Computed values

In the lab, Lu (P63/mmc) shows a shear modulus of 27.2 GPa (hcp), a Young's modulus of 68.4 GPa (hcp, 300 K), a C11 of 86.2 GPa (single crystal) and a C12 of 32 GPa (hcp, single crystal, 300 K).
Q: What does DFT-PBEsol give for Lu (space group P6_3/mmc)?
A: The D(E) averaged from about 0.2 eV below to about 0.2 eV above EF is 1.586 states/eV per atom, the mean carrier speed at the Fermi energy is 3.337 10⁵ m/s, the Hill shear modulus is 35.84 GPa, the polycrystalline Young's modulus (Hill) is 86.94 GPa, the C11 is 99.87 GPa and the C12 is 29.48 GPa.

Task: estimate the vdW-DF2 result for TiSb2 (space group I4/mcm) ((001) plane strained biaxially by +1.5%, remaining dimensions unchanged) (remark: doubtful).
Answer: D(E) averaged from about 0.2 eV below to about 0.2 eV above EF 0.399 states/eV per atom

Task: estimate the DFT-r2SCAN result for ordered Cd0.5Zn0.5 (space group Fd-3m).
Answer: D(E) averaged from about 0.2 eV below to about 0.2 eV above EF 0.335 states/eV per atom and mean carrier speed at the Fermi energy 16.07 10⁵ m/s

Q: What does WC give for AgAl4 (space group I4/mmm)?
A: The D(E) averaged from about 0.2 eV below to about 0.2 eV above EF is 0.331 states/eV per atom.

Q: What does DFT-PBE give for MoP (space group P-6m2) (at 16 GPa)?
A: The D(E) averaged from about 0.2 eV below to about 0.2 eV above EF is 0.353 states/eV per atom, the mean carrier speed at the Fermi energy is 6.720 10⁵ m/s, the Drude ħω_p (rms average over x, y and z) is 5.764 eV, the unscreened plasma energy in the basal plane is 5.437 eV, the c-axis Drude plasma frequency is 6.367 eV and the directionally averaged resistivity–mean free path product is 10.79 10⁻¹⁶ Ω m².

Experiment gives YCu (Pm-3m) a C11 of 113.4 GPa (300 K, experiment quoted from Morris et al. 2004) and a C12 of 47.7 GPa.
Task: estimate the DFT-PBE result for YCu (space group Pm-3m).
Answer: D(E) averaged from about 0.2 eV below to about 0.2 eV above EF 0.601 states/eV per atom, mean carrier speed at the Fermi energy 5.688 10⁵ m/s, Hill shear modulus 35.12 GPa, polycrystalline Young's modulus (Hill) 90.21 GPa, C11 114.0 GPa and C12 47.67 GPa

Task: estimate the DFT-r2SCAN result for HfNbCSi (space group P4/mmm).
Answer: D(E) averaged from about 0.2 eV below to about 0.2 eV above EF 0.422 states/eV per atom and mean carrier speed at the Fermi energy 5.245 10⁵ m/s

Task: estimate the DFT-PBE result for NiAs-type TiAs.
Answer: D(E) averaged from about 0.2 eV below to about 0.2 eV above EF 0.819 states/eV per atom

Q: What does DFT-PBEsol give for ZrTi3N4 (space group Cmmm)?
A: The D(E) averaged from about 0.2 eV below to about 0.2 eV above EF is 0.420 states/eV per atom.

Task: estimate the DFT-r2SCAN result for PdS (space group P6_3/mmc) (at the lattice parameters of NiS).
Answer: D(E) averaged from about 0.2 eV below to about 0.2 eV above EF 0.342 states/eV per atom, mean carrier speed at the Fermi energy 4.753 10⁵ m/s, Drude ħω_p (rms average over x, y and z) 5.122 eV, unscreened plasma energy in the basal plane 4.142 eV, c-axis Drude plasma frequency 6.663 eV and directionally averaged resistivity–mean free path product 12.86 10⁻¹⁶ Ω m²

Task: estimate the DFT-PBEsol result for MgCu2-type SrAl2 (space group Fd-3m).
Answer: D(E) averaged from about 0.2 eV below to about 0.2 eV above EF 0.512 states/eV per atom, Drude ħω_p (rms average over x, y and z) 5.185 eV and directionally averaged resistivity–mean free path product 12.97 10⁻¹⁶ Ω m²

Task: estimate the optB88-vdW result for MgPd (space group Pm-3m) (on the lattice of MgAu).
Answer: D(E) averaged from about 0.2 eV below to about 0.2 eV above EF 0.469 states/eV per atom, mean carrier speed at the Fermi energy 8.154 10⁵ m/s, Drude ħω_p (rms average over x, y and z) 7.522 eV and directionally averaged resistivity–mean free path product 8.497 10⁻¹⁶ Ω m²

Q: What does DFT-PBE give for fluorite-type PtSn2 (space group Fm-3m)?
A: The D(E) averaged from about 0.2 eV below to about 0.2 eV above EF is 0.369 states/eV per atom and the mean carrier speed at the Fermi energy is 8.752 10⁵ m/s.

Q: What does DFT (LDA) give for RuAl (space group P-6m2) (at the lattice parameters of RuCu)?
A: The D(E) averaged from about 0.2 eV below to about 0.2 eV above EF is 0.697 states/eV per atom and the mean carrier speed at the Fermi energy is 5.773 10⁵ m/s.

When K (Im-3m) is measured, the plasma energy is 3.72 eV (bcc, optical).
Task: estimate the DFT-r2SCAN result for K (space group Im-3m).
Answer: D(E) averaged from about 0.2 eV below to about 0.2 eV above EF 0.721 states/eV per atom, mean carrier speed at the Fermi energy 8.695 10⁵ m/s, Drude ħω_p (rms average over x, y and z) 4.237 eV and directionally averaged resistivity–mean free path product 22.98 10⁻¹⁶ Ω m²

Q: What does WC give for CuAg2Sn (space group Fm-3m) (at the lattice parameters of LiAg2Sn)?
A: The D(E) averaged from about 0.2 eV below to about 0.2 eV above EF is 0.217 states/eV per atom and the mean carrier speed at the Fermi energy is 11.80 10⁵ m/s.